Simulation summary

rev-vdW-DF2 gives Au2AgSn in R3m (remark: doubtful: it includes the strain energy of another functional's geometry) a formation energy from the elements of 0.01 eV per atom.
DFT (LDA) predicts that CsIrS2 in P63/mmc has a formation energy from the elements of -0.96 eV per atom.
DFT-PBEsol predicts that CeAsSb in P4/nmm has a formation energy from the elements of -0.94 eV per atom.
SCAN predicts that Mo2IrCo5 in Amm2 (remark: doubtful: it includes the strain energy of another functional's geometry) has a formation energy from the elements of -0.03 eV per atom.
DFT-PBEsol predicts that TiMoCo4Ag2 in P-4m2 has a formation energy from the elements of 0.19 eV per atom.
r2SCAN+rVV10 gives HfPtIn5 in P4/mmm a formation energy from the elements of -0.27 eV per atom.
Measurements on PdIn (Pm-3m) find a formation enthalpy of -122.8 kJ/mol (powder, 320 K, liquid-tin solution calorimetry). DFT-PBEsol predicts that PdIn in C2/m has a formation energy from the elements of -0.53 eV per atom.
DFT-PBEsol predicts that LaRuRhPt3 in Imma has a formation energy from the elements of -0.48 eV per atom.
DFT-PBEsol gives CsTlRuCl6 in F-43m a formation energy from the elements of -1.07 eV per atom.
DFT-PBEsol predicts that Sr2IrPt3In4 in P-4m2 has a formation energy from the elements of -0.55 eV per atom.
RPA@r2SCAN gives NbPt2Co in P4/mmm (remark: doubtful: it includes the strain energy of another functional's geometry) a formation energy from the elements of -0.48 eV per atom.
DFT-r2SCAN predicts that ZrSiSe4 in I41/a has a formation energy from the elements of -0.81 eV per atom.
DFT-r2SCAN predicts that Ir7Sn in Fm-3m has a formation energy from the elements of 0.01 eV per atom.
mBEEF gives Co2PtNi2Al5 in P4mm a formation energy from the elements of -0.80 eV per atom.
DFT-PBEsol predicts that RbRuS2 in C2/c has a formation energy from the elements of -0.68 eV per atom.
AM05 gives Cu2CdSnSe3Te in Ama2 (remark: doubtful: it includes the strain energy of another functional's geometry) a formation energy from the elements of -0.21 eV per atom.